AgCdSeF (space group #129) | LDA | average DOS within approximately ±0.2 eV of the Fermi level: 0.137 states/eV per atom
Ti4Zr4CN (space group #12) | PBEsol | average DOS within approximately ±0.2 eV of the Fermi level: 1.006 states/eV per atom
SrCd5Bi4 (space group #164), +1% uniaxial strain along [11-20], other dimensions held | HSE06 | average DOS within approximately ±0.2 eV of the Fermi level: 0.185 states/eV per atom
Zr6Al2PN (space group #12) | r2SCAN | average DOS within approximately ±0.2 eV of the Fermi level: 0.548 states/eV per atom
Hf3Si5Ge (space group #5) | r²SCAN+SOC | average DOS within approximately ±0.2 eV of the Fermi level: 0.333 states/eV per atom
Ca2MgRh2 (space group #71) | r²SCAN+SOC | average DOS within approximately ±0.2 eV of the Fermi level: 0.462 states/eV per atom
Ba3IrO5 (space group #71) | MS-PBEl | average DOS within approximately ±0.2 eV of the Fermi level: 0.283 states/eV per atom
Ag2Cu2Al (space group Imm2) | SG4 | average DOS within approximately ±0.2 eV of the Fermi level: 0.272 states/eV per atom
Ba2Zn7Al (space group #115) | BLYP | average DOS within approximately ±0.2 eV of the Fermi level: 0.645 states/eV per atom
Ta2PdNiSi4 (space group Pm) | HSE06 | average DOS within approximately ±0.2 eV of the Fermi level: 0.268 states/eV per atom
Ag8Al (space group I4/mmm) | HSE06 (remark: doubtful) | average DOS within approximately ±0.2 eV of the Fermi level: 0.250 states/eV per atom
CoNi (space group #12) | PBEsol | average DOS within approximately ±0.2 eV of the Fermi level: 1.045 states/eV per atom | mean Fermi velocity ⟨vF⟩: 2.802 10⁵ m/s | degree of spin polarisation around EF: -70.84 % | largest atomic spin magnetic moment: 1.699 μB | structural energy difference relative to the P4/nmm form: 6.99 meV per atom; vs expt.: CoNi (alloy, Fm-3m): ordered moment 1.8 μB (for Co, neutron diffuse scattering)
SrCaAu2Ga2 (space group #164), -3% uniaxial strain along [0001] | LDA (VWN) (remark: doubtful: the k-mesh, or the interpolation on it, may be too coarse) | average DOS within approximately ±0.2 eV of the Fermi level: 0.569 states/eV per atom
Ti5Co4Al (space group #123) | WC (remark: doubtful) | average DOS within approximately ±0.2 eV of the Fermi level: 0.987 states/eV per atom | degree of spin polarisation around EF: 13.39 %
TiAg2Al5 (space group I4/mmm), on the lattice of TiCo2Al5 | vdW-DF-cx | average DOS within approximately ±0.2 eV of the Fermi level: 0.383 states/eV per atom
Ti3NbFe (space group #12) | PBEsol | average DOS within approximately ±0.2 eV of the Fermi level: 1.032 states/eV per atom
Rh4CuAl3 (space group #166), +1% uniaxial strain along [1-100] | r2SCAN | average DOS within approximately ±0.2 eV of the Fermi level: 0.348 states/eV per atom | strain energy: 1.086 meV per atom | applied uniaxial stress (σ > 0 for tension): 2.707 GPa
Co8NiAg (space group #156) | PBEsol | average DOS within approximately ±0.2 eV of the Fermi level: 0.807 states/eV per atom | degree of spin polarisation around EF: -60.63 % | largest atomic spin magnetic moment: 1.664 μB
TiAu4 (space group #87), +0.5% uniaxial strain along [100] | PBEsol | average DOS within approximately ±0.2 eV of the Fermi level: 0.673 states/eV per atom | strain energy: 0.092 meV per atom | applied uniaxial stress (σ > 0 for tension): 0.490 GPa
Ce2Pt4ZnAl3 (space group #115) | LDA | average DOS within approximately ±0.2 eV of the Fermi level: 1.647 states/eV per atom | degree of spin polarisation around EF: 25.24 % | largest atomic spin magnetic moment: 0.299 μB
Ta4VTi5 (space group #123), on the lattice of Ta4VMn5 | HSE06 | average DOS within approximately ±0.2 eV of the Fermi level: 1.186 states/eV per atom
Ti5WRu4 (space group P4/mmm), on the lattice of V5WRu4 | r²SCAN+SOC | average DOS within approximately ±0.2 eV of the Fermi level: 0.438 states/eV per atom
LaCrSi (space group #129) | r2SCAN | average DOS within approximately ±0.2 eV of the Fermi level: 0.409 states/eV per atom | degree of spin polarisation around EF: -10.07 % | largest atomic spin magnetic moment: 2.785 μB
AgBi2Sb (space group #47) | r2SCAN | average DOS within approximately ±0.2 eV of the Fermi level: 0.441 states/eV per atom